DFT results

PET-MAD-S 1.6 (machine-learned potential) predicts that HfWNb₂N₄ [P6̄m2, #187] has a bulk modulus of 265 GPa.
PBEsol gives titanium sesquioxide (Ti₂O₃) [P3̄m1, #164] a bulk modulus of 61 GPa. When Ti2O3 (R-3c) is measured, the bulk modulus is 207.6 GPa (adiabatic).
PET-OMAD-S (machine-learned potential) predicts that ordered Zr₀.₅Ti₀.₅C [P4/mmm, #123] has a bulk modulus of 223 GPa.
LDA gives BeTiSi [P63/mmc] a bulk modulus of 152 GPa.
PBEsol gives TiTaB2 [P4/mmm] a bulk modulus of 227 GPa.
PET-OMAD-S (machine-learned potential) predicts that GaAl₂P₂As [I4̄m2, #119] has a bulk modulus of 76 GPa.
PET-OMAD-S (machine-learned potential) gives Li2AuSn [F-43m] a bulk modulus of 63 GPa.
PBE gives cubic lithium sulphide (at 15 GPa) a bulk modulus of 94 GPa. In the lab, Li2S (Fm-3m) at ambient pressure shows a bulk modulus of 52 GPa.
PET-OMAD-S (machine-learned potential) predicts that MoGeSi [I4mm, #107] has a bulk modulus of 186 GPa.
PBEsol predicts that GaAl2P2N [I-4m2] has a bulk modulus of 108 GPa.
PBEsol predicts that Hf₃VN₄ [Pm3̄m, #221] (remark: not the ground state) has a bulk modulus of 273 GPa.
GFN1-xTB (tight binding) predicts that clausthalite (lead(II) selenide) has a bulk modulus of 97 GPa. Experiment gives it a bulk modulus of 47.7 GPa (cubic, from elastic constants).
r2SCAN predicts that TiRu₂Ta [P4/mmm, #123] has a bulk modulus of 250 GPa.
PBEsol gives AlB2-type zirconium boride [P6/mmm, #191] a bulk modulus of 251 GPa. In experiments on it, the bulk modulus is 218 GPa.
LDA predicts that TiMo [Pm-3m] has a bulk modulus of 196 GPa.
r2SCAN predicts that Ti2CuAl [P4/mmm] has a bulk modulus of 130 GPa.
PET-OMAD-S (machine-learned potential) gives chalcopyrite copper gallium ditelluride a bulk modulus of 53 GPa. When it is measured, the bulk modulus is 51.5 GPa (from speeds of sound).
PBEsol predicts that atokite (Pd₃Sn) has a bulk modulus of 180 GPa.
PBEsol predicts that SrAs [P6̄2m, #189] has a bulk modulus of 44 GPa.
PET-OMAD-S (machine-learned potential) gives RhAl [R-3m] a bulk modulus of 190 GPa.
PBEsol predicts that TiSiC₂ [P4̄m2, #115] has a bulk modulus of 189 GPa.
LDA gives antifluorite lithia a bulk modulus of 94 GPa. In the lab, it shows a bulk modulus of 82 GPa (300 K, from elastic constants by inelastic neutron scattering).
PET-OMAD-S (machine-learned potential) predicts that wurtzite mercuric selenide [P6₃mc, #186] has a bulk modulus of 49 GPa. As measured, HgSe (zincblende, F-43m) has a bulk modulus of 50 GPa.
LDA predicts that rock salt zinc(II) oxide [Fm3̄m, #225] (at 12 GPa) has a bulk modulus of 262 GPa. In experiments on ZnO (Fm-3m), the bulk modulus is 194 GPa (powder, 300 K, high-pressure X-ray diffraction).